* Fr2RbLuF6 in Fm-3m: HSE06 calculated smallest direct gap 7.703 eV
* LiMgH₃ in R3̄, No. 148, (112̄0) surface plane, 7.4 Å thick layer: LAK calculated smallest direct gap 4.171 eV
* YFBr₂ in Immm, No. 71, 2D slab, 2 ML: HSE06+D3 calculated smallest direct gap 5.152 eV
* SbSeCl in P2₁/m, No. 11, 2D slab, 1-layer slab: HSE06+D3(BJ) calculated smallest direct gap 2.056 eV, direction-averaged hole mass mh (harmonic mean) 0.838 mₑ
* In₂SnS in I4̄2d, No. 122, (110) surface plane, 4.4 Å thick layer: PBEsol calculated smallest direct gap 1.330 eV
* ordered WSe₀.₅Te₁.₅ in Cm, No. 8, 2D slab, 3 ML: HSE06 calculated smallest direct gap 1.061 eV
* AlB₂P₂As in C2, No. 5, (100) surface plane, 5.1 Å thick layer: HSE12s+SOC calculated smallest direct gap 0.705 eV
* CuSbS₂ (copper antimony disulphide) in C2/c, No. 15, (110) surface plane, 4.9 Å thick layer: PBEsol calculated smallest direct gap 0.733 eV; vs expt.: bulk CuSbS2 (orthorhombic chalcostibite, Pnma): smallest direct gap = 1.41 eV (powder, UV-VIS-NIR diffuse reflectance)
* BaBi₂O₆ in Fddd, No. 70, (010) surface plane, 6.1 Å thick layer: HSEsol calculated smallest direct gap 2.837 eV; vs expt.: bulk BaBi2O6 (P-31m): optical gap = 2.6 eV (diffuse reflectance)
* Cu₂InAlS₄ in I4̄2m, No. 121, (100) surface plane, 5.4 Å thick layer: HSE06 calculated smallest direct gap 2.309 eV
* CaMgGe in Pnma, No. 62: HSE06 calculated smallest direct gap 0.381 eV
* Ge3S2I2 in C2/m: HISS+SOC calculated smallest direct gap 1.595 eV, direction-averaged hole mass mh (harmonic mean) 0.185 mₑ